AlCu₃ (space group P6₃/mmc), -1.5% biaxial strain in the (10-10) plane / r²SCAN / lattice constant c 4.125 Å / density 7.605 g/cm³ / mean distance to the nearest neighbour 2.534 Å / shortest distance from Cu to its first shell of neighbours 2.527 Å / longest distance from Cu to its first shell of neighbours 2.617 Å / strain normal to the (10-10) plane 1.482 %
Br₂CaClRb (space group Cmcm) / GGA-PBEsol / calculated band gap 4.59 eV
IrAsTe (space group Pca21), -2.25% uniaxial strain along [010], other dimensions held / TASK / electron effective mass 0.75 m_e
rutile NbO2 (space group P42/mnm) / GGA-PBEsol / density of states within about 0.2 eV of the Fermi level 0.498 states/eV per atom / shear modulus (Hill average) 99.96 GPa / Young's modulus (Hill average) 265.2 GPa / energy relative to the I41/a structure 21.89 meV/atom / Poisson's ratio (Hill average) 0.326 / longitudinal speed of sound in a polycrystal 8.085 km/s [expt.: NbO2 (tetragonal, I41/a): shear modulus = 97.19 GPa (296 K, Hill average from single-crystal constants, ultrasonic pulse), Poisson's ratio = 0.318 (298 K, Hill average from single-crystal constants, ultrasonic pulse), longitudinal speed of sound = 7.877 km/s (298 K, Hill average from single-crystal constants, ultrasonic pulse)]
Br₂Cl₄Rb₂Se (space group I4/mmm) / GGA-PBEsol / hole mass (harmonic mean over directions) 1.512 m_e
thortveitite-type indium pyrosilicate, +1.6% uniaxial strain along [001], other dimensions held / GGA-PBEsol / electron effective mass 0.35 m_e
alpha-cristobalite GeO2 (space group P41212), +2.4% shear strain between [100] and [001] / MGGAC / calculated band gap 4.77 eV [expt.: unstrained GeO2 (rutile, P42/mnm): band gap = 4.68 eV (10 K, optical absorption)]
KNaO₄Zn₃ (space group Cm), +2.25% biaxial strain in the (001) plane, other dimensions held / r²SCAN (remark: doubtful) / hole mass (harmonic mean over directions) 1.305 m_e
PdSc₅Si₄ (space group P4/mmm) / r²SCAN (remark: doubtful: the cell is unstable against strain in DFT) / elastic constant C11 67.37 GPa / elastic constant C12 164.4 GPa / elastic constant C13 61.93 GPa / elastic constant C33 138.9 GPa / elastic constant C44 -36.20 GPa
CrPd₂Rh (space group P4/mmm), on the lattice of CrNi2Rh / GGA-PBEsol / magnetic moment 0.44 μB/atom
Fe₈MnPd₄Pt₃ (space group P4mm) / GGA-PBEsol / density of states within about 0.4 eV of the Fermi level 0.827 states/eV per atom / spin polarisation near the Fermi level -28.38 % / shear modulus (Hill average) 96.98 GPa / Young's modulus (Hill average) 250.9 GPa / elastic constant C11 394.2 GPa / elastic constant C12 72.15 GPa
FeO₆Sr₂Zn (space group Fm3̄m), at 9 GPa / r²SCAN / volume 11.0 Å³/atom
Cd₅STe₅Zn (space group Pmm2) / PET-OMat-S (machine-learned potential) / formation energy -0.48 eV/atom
Co2Pd3Ni2 (space group R3m) / SevenNet-l3i5 (machine-learned potential) / formation energy 0.09 eV/atom
C₂₂H₈S₆ (space group P1̄) / r2SCAN+D3(BJ) / volume 11.9 Å³/atom [expt.: volume = 12.17 Å³/atom (298 K, diffraction)]
PS₂ScSe₂ (space group P1) / r²SCAN / calculated band gap 1.27 eV
Zr2PtPd3Si4 (space group P-4m2) / r²SCAN / elastic constant C33 237.4 GPa / elastic constant C44 51.28 GPa / Poisson's ratio (Hill average) 0.359 / longitudinal speed of sound in a polycrystal 5.349 km/s / transverse speed of sound in a polycrystal 2.509 km/s / elastic Debye temperature 333.6 K
As₂Tl (space group P6/mmm) / MACE-MPA-0 (machine-learned potential) / volume 23.6 Å³/atom
AlGaIn₂N₄ (space group Amm2), -0.5% uniaxial strain along [100] / GGA-PBEsol / onset of strong absorption (10 per μm) 2.480 eV / reflectance at 589 nm 21.39 % / refractive index at 589 nm 2.660 / extinction coefficient at 589 nm 0.372 / refractive index at 193 nm 2.309 / extinction coefficient at 193 nm 1.555
lithium aluminum diselenide (space group R3m) / SevenNet-0 (machine-learned potential) / elastic constant C44 12.56 GPa / Poisson's ratio (Hill average) 0.293 / longitudinal speed of sound in a polycrystal 3.961 km/s / transverse speed of sound in a polycrystal 2.144 km/s / elastic Debye temperature 248.2 K
FeCo5Ga4 (space group P4/mmm), +0.8% biaxial strain in the (100) plane / GGA-PBEsol / magnetic moment 0.54 μB/atom
MgSe₄TeZn₄ (space group Imm2) / PET-MAD-S 1.6+D3(BJ) (machine-learned potential) / bulk modulus 57 GPa
hexagonal SnTi₃ / r²SCAN / volume 17.9 Å³/atom
Ge₅Ni₂Pt₃Ti₅ (space group C2), at 5 GPa / HSE12 / calculated band gap 1.20 eV
CrCoFe6Pt2Ni6 (space group Cm) / HISS / calculated band gap 0.00 eV
O₆Sc₂Sr₃ (space group I4/mmm), +2.25% shear strain between [100] and [001] / optB88-vdW / electron effective mass 1.36 m_e
In3GaAl2Sb6 (space group Cm), Cm order with 50% unlike pairs / evGW0@r2SCAN / calculated band gap 0.78 eV
Sb4TeSe3Cl4 (space group P3m1), -0.8% biaxial strain in the (0001) plane / HSE06+D3 / volume 29.8 Å³/atom
W2CoRh (space group P1), P1 order with 67% unlike pairs / HSE06 / calculated band gap 0.00 eV
Al₄Co₃Pt (space group P4/mmm) / HSE06 (remark: doubtful: it includes the strain energy of another functional's geometry) / formation energy -0.61 eV/atom
AuCuPd₂Sn₂ (space group P3m1) / GGA-PBEsol / lowest optical phonon at the zone centre (negative if imaginary) 41.14 cm⁻¹
CuCoSnSe4 (space group Imma) / r²SCAN / density 6.328 g/cm³ / mean distance to the nearest neighbour 2.459 Å / lattice constant a 7.393 Å / lattice constant b 7.508 Å / lattice constant c 10.53 Å / mean distance from the Se site to its 4 nearest neighbours 2.529 Å